Computed values

| Crystal | Symmetry | Case | Method | Remark | Result | experimental value |
|---|---|---|---|---|---|---|
| ordered W₀.₂₅Mo₀.₇₅Se₂ | Imm2, no. 44 | - | optB88-vdW | - | mh* (harmonic average over directions) 0.865 m_0 | - |
| Ta₂NbN₃ | P3m1, no. 156 | - | PET-OMat-S (machine-learned potential) | without LO-TO splitting | highest optical phonon frequency at Γ 666 cm^-1 | - |
| bcc Cr | - | - | LDA | doubtful | C44 106.2 GPa; Poisson's ratio νH in the Hill approximation 0.302; speed of sound (longitudinal, polycrystalline) 7.800 km/s; polycrystalline transverse sound velocity 4.154 km/s; Debye temperature ΘD from the average sound velocity 624.1 K | C44 99 GPa (bcc, 298 K), Poisson's ratio 0.21 (bcc), longitudinal speed of sound 6.608 km/s (polycrystal, 293 K), transverse speed of sound 3980 m/s (A2 (bcc), 323 K), Debye temperature 630 K (calorimetric, low-temperature limit) |
| AlSbO₄ | P3₂21, no. 154 | - | GGA-PBEsol | - | E_form -1.93 eV per atom | - |
| HfZr2VN4 | C2/m | - | r²SCAN | - | mean atomic volume 11.3 Å³ per atom | - |
| ordered MoS₁.₅Se₀.₅ | P3m1, no. 156 | +1% uniaxial strain along [11-20], other dimensions held | PBE+D3(BJ) | doubtful | static relative permittivity 13.5 | - |
| CdTiBi₂ | R-3m, no. 166 | - | GGA-PBEsol | - | lattice parameter a 3.716 angstrom; cell length c 25.23 angstrom; D_calc 9.551 g/cc; mean nearest-neighbour (NN) spacing 2.939 angstrom | - |
| ordered Cd₀.₅Zn₀.₅SiO₃ | R3, no. 146 | - | GGA-PBEsol | - | E_form -2.17 eV per atom | - |
| Hf2PtNiGe2 | P-4m2 | - | r²SCAN | - | mh* (harmonic average over directions) 0.399 m_0 | - |
| Sc₂Te₃ | - | 2D slab, +1% uniaxial strain along a shortest lattice vector | GGA-PBE | - | mean nearest-neighbour (NN) spacing 2.888 angstrom; thickness t measured between outermost atomic centres 6.880 angstrom; shortest bond length from Te to its first coordination sphere 2.845 angstrom; longest Te–X distance (X = first-shell neighbor) 3.077 angstrom; resulting in-plane strain in the transverse direction -0.227 % | - |
| LiNbS₃ | R3c, no. 161 | - | GGA-PBE | doubtful: the cell is unstable against strain in DFT | C11 78.28 GPa; C12 30.63 GPa; C13 28.62 GPa; C33 77.23 GPa; C44 -2.24 GPa | - |
| Ru₂AsS | Pmm2, no. 25 | - | SevenNet-0 (machine-learned potential) | doubtful: it relaxed to a cell whose proportions differ from the given one's by over 8%; without LO-TO splitting | highest optical phonon frequency at Γ 281 cm^-1 | - |
| ordered Hg₀.₅Zn₀.₅S₀.₅Te₀.₅ | P3m1, no. 156 | - | MACE-MPA-0 (machine-learned potential) | - | compression modulus 45 GPa | - |
| LaPbAlTiO₆ | P4/nmm, no. 129 | - | SCAN | - | mh* (harmonic average over directions) 0.971 m_0 | - |
| EuFe2PAs | I4mm | -1.6% uniaxial strain along [100] | r2SCAN+rVV10 | - | maximum local spin moment 6.440 μ_B | - |
| Cd₃SiGe₂N₆ | C2/m, no. 12 | - | r²SCAN | - | average electron effective mass 0.15 m_0 | - |